Computed values

Experimentally, Mn3Si (DO3, Fm-3m) at ambient pressure has an ordered moment of 0.19 μB (for Mn, A,C site). Calculations on Mn3Si (Pm-3n, #223) (at 6 GPa) with OFR2 yield a density of states within about 0.2 eV of the Fermi level of 1.247 states/eV per atom, a spin polarisation near the Fermi level of 43.39 % and a largest spin moment on one atom of 0.716 μB.
Calculations on C14H10N4S4 (C2/m, #12) (-3.6% uniaxial strain along [001]) with rVV10 yield a volume of 11 Å³/atom.
With GGA-PBEsol, we obtain for ZnAuAg3 (Cm, #8) an energy of formation of -0.1 eV/atom.
With GGA-PBEsol, we obtain for Ta3Nb4Fe (P4/mmm, #123) (spins ferromagnetic) an energy of formation of 0.0 eV/atom.
Experiment gives SiC (P63mc) a band gap of 3.2 eV (4H, scanning tunnelling spectroscopy). Calculations on 4H-SiC (started as P63mc (form 1)) with GGA-PBEsol yield a theoretical band gap of 2.1 eV.
Calculations on Pb4SSeTe2 (C2) with GFN1-xTB (tight binding) yield a highest zone-centre vibration of the computed cell of 257.0 cm⁻¹.
Calculations on Ca2Fe2Cu (Immm, #71) with SevenNet-l3i5 (machine-learned potential) (remark: not the ground state; doubtful: it relaxed to a cell whose proportions differ from the given one's by over 8%) yield an energy of formation of 0.1 eV/atom.
With r²SCAN, we obtain for Nb3W5 (Im-3m) (-1.2% biaxial strain in the (001) plane) a volume of 16 Å³/atom.
With HSE, we obtain for Ge2SiN4 (I-42d, #122) (+2% uniaxial strain along [001]) a theoretical smallest direct gap of 4.429 eV, a median energy of the optical transitions of 10.68 eV, an energy relative to the unstrained cell of 2.797 meV/atom and a uniaxial stress, positive in tension of 4.326 GPa.
Calculations on GaBr2I (C2/m) with rev-vdW-DF2 (remark: without LO-TO splitting) yield a top optical phonon of 215 cm-1.
With GGA-PBEsol, we obtain for Co9InSn2 (P-3m1, #164) a density of states within about 0.4 eV of the Fermi level of 1.334 states/eV per atom, a spin polarisation near the Fermi level of -68.22 % and a largest spin moment on one atom of 1.710 μB.
Calculations on Ca2CuF8 (C2/m, #12) with r²SCAN yield an energy of formation of -2.9 eV/atom.
Calculations on MoPbO2 (P3m1, #156) with HSE03 yield a theoretical band gap of 0.0 eV.
Calculations on BeCdO2 (I-42d) with r²SCAN yield a bulk modulus of 151 GPa.
Calculations on Ge2N2O (Cmc2_1, #36) with DD-r2SCANH yield a theoretical band gap of 5.5 eV.
Calculations on K2LiCrH6 (P-3m1, #164) with GGA-PBEsol yield a density of 1.738 g/cm³, a mean distance to the nearest neighbour of 1.976 Å, a lattice constant a of 5.657 Å, a lattice constant c of 4.935 Å and a mean distance from the K site to its 18 nearest neighbours of 3.151 Å.